First-principles data

AuTeI (space group #14) | PBE+D3 | volume 31.6 Å³ per atom [experiment: volume = 32.36 Å³/atom (diffraction)]
hP12-WB<sub>2</sub> | vdW-DF-cx | elastic constant C33 701 GPa | elastic constant C44 227 GPa | elastic constant C66 224 GPa